DFT (LDA) run on As3BiGa7N3 in R3m finished: E_form = -0.12 eV atom⁻¹
DFT (r2SCAN) run on cubic perovskite strontium titanate finished: G_VRH = 122.3 GPa, Hill Young's modulus EH = 301.8 GPa, elastic stiffness constant C11 = 352.2 GPa, elastic stiffness constant C12 = 107.9 GPa, elastic stiffness constant C44 = 122.3 GPa [observed: shear modulus 116.8 GPa, Young's modulus 285 GPa, C11 318.1 GPa (single crystal, 293 K, ultrasonic), C12 102.5 GPa (single crystal, 293 K, ultrasonic), C44 125 GPa (cubic perovskite, resonant ultrasound spectroscopy)]
HSE03 run on Cl2I2MnPb, ultrathin sheet finished: magnetic moment = 0.83 μB/atom
SevenNet-l3i5 (machine-learned potential) run on ordered Ge0.2Si0.8 in C2/m, +1% uniaxial strain along [010] finished: atomic volume = 21.1 Å³/atom
PBE0 run on ordered Sn0.875Si0.125 in P3m1, +1.5% biaxial strain in the (0001) plane, other dimensions held (remark: doubtful) finished: calculated Eg = 0.31 eV
PBE+D3(BJ) run on tungsten molybdenum rhenium sulfide W2MoReS8 in P-6m2 finished: atomic volume = 17.2 Å³/atom
optB88-vdW run on NbSe6Te2W3 in Pm, -1.6% uniaxial strain along [010] finished: atomic volume = 23.1 Å³/atom
GFN1-xTB (tight binding) run on ordered Ga0.5Al0.5P in P-4m2, -0.75% uniaxial strain along [001] finished: atomic volume = 21.9 Å³/atom
rSCAN run on CaGeHLiO4 in P21, on the lattice of LiCaHSiO4 finished: calculated Eg^dir = 5.036 eV
HSE06@PBE run on B6Ba2CdO12 in R-3, on the lattice of Ba2MgB6O12 finished: calculated Eg^dir = 6.759 eV
rev-vdW-DF2 run on BN2Sc in P-6m2, on the lattice of AlBN2 finished: average nearest-neighbor distance = 1.659 Å, average Sc-site bond length (3 nearest neighbors) = 1.659 Å
BLYP run on ruthenium in Im-3m finished: atomic volume = 14.9 Å³/atom [observed: Ru (P63/mmc): volume 13.57 Å³/atom (diffraction)]